- Si7 Sn1 (P-43m, cubic): LDA (remark: without LO-TO splitting) maximum zone-center phonon frequency (no LO-TO splitting) 491 cm^-1
- B4 Re1 Th1 (Cmmm, orthorhombic): GGA-PBEsol volume per atom 10.9 Å^3/atom
- C1 N1 Ti1 W1 (R3m, rhombohedral): r²SCAN volume per atom 10.0 Å^3/atom
- Ge1 O8 Si3 (C2, monoclinic), (001) plane strained biaxially by -2%: PBE+D3(BJ) reciprocal of the direction-averaged inverse hole effective mass 2.485 m_0
- Ga1 Lu1 O3 (R3c, rhombohedral): mBJ calculated bandgap 5.39 eV
- Li2CdSiO4 (C2/m), +2.4% biaxial strain in the (001) plane: GGA-PBEsol calculated smallest direct gap 2.542 eV
- spinel MnIn<sub>2</sub>O<sub>4</sub>, (001) plane strained biaxially by +0.75%: PET-OMat-S (machine-learned potential) volume per atom 13.9 Å^3/atom
- CuAuTe2 (R-3m), on the lattice of CuSbTe2: GGA-PBEsol nearest-neighbor distance averaged over all atoms 2.880 Å, average nearest-neighbor distance at the 6-coordinate Au site 2.960 Å
- Mo4Ag (Fmmm): EAM (force field) volume per atom 16.1 Å^3/atom
- Ag1 Te3 (Im-3m, cubic): PET-OMat-S (machine-learned potential) volume per atom 28.8 Å^3/atom; vs experiment: Ag1 Te3 (R3m): volume = 28.44 Å³/atom (diffraction)
- Ni1 Ru1 Si2 V2 (R3m, rhombohedral): GGA-PBEsol volume per atom 14.5 Å^3/atom
- Ga2 In1 N5 Sc2 (R3m, rhombohedral): WC calculated smallest direct gap 2.054 eV
- Mo1 Nb2 O8 Zr1 (Pmm2, orthorhombic), +1.5% [010] uniaxial strain: GGA-PBEsol a 3.573 Å, b lattice parameter 3.485 Å, unit cell dimension c 9.939 Å, mass density 6.721 g/cc, nearest-neighbor distance averaged over all atoms 2.083 Å, shortest O nearest-neighbour distance 2.045 Å
- Al1 As1 In1 Sb1 (R3m, rhombohedral), -0.5% [0001] uniaxial strain: PET-OMAD-S (machine-learned potential) strain energy 0.191 meV/atom, uniaxial stress σ (positive in tension) -0.415 GPa
- Ag2 Ni1 O6 Se2 (R-3m, rhombohedral): r²SCAN largest single-site spin moment (m<sub>max</sub>) 1.680 Bohr magnetons
- Se1 Te1 Zn2 (P-4m2, tetragonal): PET-MAD-S 1.6+D3(BJ) (machine-learned potential) lowest zone-centre optic mode frequency (negative when imaginary) 67.39 cm^-1